Dy2Ru3Ge5 (P4/mnc): theory against experiment

Volume: calculated: r²SCAN 17.18 Å³/atom | measured: 17.01 Å³/atom (298 K, diffraction)